Q: What does r2SCAN+rVV10 give for InNbTe<sub>3</sub> [P-1]?
A: The average volume per atom is 31.1 A^3/atom.

Q: What does DFT-PBEsol give for Zr<sub>3</sub>O [Cmc2<sub>1</sub>]?
A: The formation energy from the elements is -1.43 eV/atom.

Q: What does DFT-r2SCAN give for Sr<sub>3</sub>VSb<sub>3</sub> [C2/m]?
A: The mass density is 4.53 g/cm^3, the energy relative to competing phases is 82 meV/atom, the cohesive energy is 3.48 eV/atom and the total DOS at the Fermi energy is 0.28 per eV per atom.

Task: estimate the DFT-r2SCAN result for Mg<sub>2</sub>Ge<sub>2</sub>O<sub>4</sub>(O<sub>2</sub>) [Pmma].
Answer: ion-clamped dielectric constant (r²SCAN) 3.39

Task: estimate the PBEsol+DMFT at 600 K with a fixed double counting, paramagnetic result for Co3Al2 [I4/mmm] (double counting: fixed, bands: pbesol, kelvin: 600).
Answer: DMFT gap in the paramagnetic phase 0.0 eV, m*/m<sub>DFT</sub> from DMFT 2.23, DMFT Sommerfeld coefficient C<sub>el</sub>/T per formula unit 45.2 mJ/(mol K²), largest long-lived local moment of the paramagnet along a single axis from dynamical mean-field theory 0.65 μB and max. local √⟨m_z²⟩ (DMFT) 1.50 μB

Q: What does r2SCAN+rVV10 give for a (150) slab of InGaGe<sub>2</sub>Te [C222<sub>1</sub>]?
A: The surface formation energy is 0.69 J/m^2.

Task: estimate the an optimally tuned hybrid (PBE-based) result for zinc-blende gallium arsenide.
Answer: tuned short-range exact-exchange mixing parameter 25.3 % and WF spread Ω for the orbital used to tune the hybrid 3.67 Å²

Task: estimate the DFT-r2SCAN result for Hf<sub>3</sub>O<sub>5</sub> [P6<sub>3</sub>/mmc].
Answer: mass density 10.56 g/cm^3, energy relative to competing phases 274 meV/atom, cohesive energy 7.46 eV/atom and total DOS at the Fermi energy 0.16 per eV per atom

Measurements on TeO3 (R-3c) find a volume of 11.27 Å³/atom (diffraction).
Q: What does DFT-r2SCAN give for tellurium trioxide [P4<sub>1</sub>2<sub>1</sub>2]?
A: The average volume per atom is 15.0 A^3/atom.

Q: What does DFT-r2SCAN give for Ba2TiGe2O8 [P4bm]?
A: The net magnetic moment μ is 0.00 μB per atom.

Task: estimate the r2SCAN+rVV10 result for BiGaO<sub>2</sub>(CO<sub>3</sub>) [Pnma].
Answer: mass density 6.77 g/cm^3 and cohesive energy 5.13 eV/atom

Task: estimate the r2SCAN+DMFT at 600 K with a fixed double counting result for TiFe<sub>2</sub>Zn [Fm-3m] (double counting: fixed, bands: r2scan, kelvin: 600).
Answer: minimum of the magnetic-ion character at the VBM and at the CBM (DMFT, 0 if gapless or if the gap is set by a wide band) 0.00 %